DFT-r2SCAN predicts that Ag2SnSe3 (Imm2) has a V/N of 27.9 Å³/atom. r²SCAN-L predicts that SrHfO3 (R-3c, rhombohedral) has a V/N of 13.7 Å³/atom. DFT-r2SCAN gives Y2Fe2CSi2 (C2/m, monoclinic) a V/N of 15.3 Å³/atom. In the lab, MgSiO3 (Pbca) shows a volume of 10.39 Å³/atom (diffraction). rigid-ion Morse (force field) gives HP-clinoenstatite MgSiO3 a V/N of 11.0 Å³/atom. PET-OMAD-S (machine-learned potential) predicts that CaCu2Al3 (P6/mmm, hexagonal) has a V/N of 16.7 Å³/atom. PET-OMat-S (machine-learned potential) gives AgCuIn2Te4 (I-42m, tetragonal) (biaxially strained by -2% in the (001) plane) a V/N of 32.5 Å³/atom. MACE-MPA-0 (machine-learned potential) gives SrH2CaO2BrCl (Cm) a V/N of 19.5 Å³/atom. DFT-PBEsol gives Nb11Os (Immm, orthorhombic) a V/N of 17.1 Å³/atom. HISS predicts that Co3Si (P63/mmc, hexagonal) (uniaxially strained by -2.4% along [0001]) has a V/N of 9.7 Å³/atom. HSEsol gives CoPt5Ni2 (I4/mmm) a V/N of 13.8 Å³/atom. r²SCAN-L gives Co3InAl2 (P4/mmm, tetragonal) a V/N of 12.5 Å³/atom. In experiments on unstrained Nb (Im-3m), the volume is 17.98 Å³/atom (diffraction). SG4 predicts that bcc Nb (biaxially strained by +2% in the (001) plane) has a V/N of 17.8 Å³/atom. DFT-HSE06 gives PdAuAgIn (I-4m2, tetragonal) (biaxially strained by -1.2% in the (100) plane) a V/N of 17.4 Å³/atom. DFT-PBEsol gives RuCuBi2O6 (R3, rhombohedral) (remark: not the ground state; doubtful: the cell's symmetry or starting geometry may have kept it from a lower structure) a V/N of 13.1 Å³/atom. When PbO2 (P42/mnm) is measured, the volume is 13.88 Å³/atom (diffraction). DFT-r2SCAN gives PbO2 (C2/m) a V/N of 14.7 Å³/atom. r²SCAN+rVV10 predicts that BaPd5 (P6/mmm, hexagonal) has a V/N of 19.1 Å³/atom.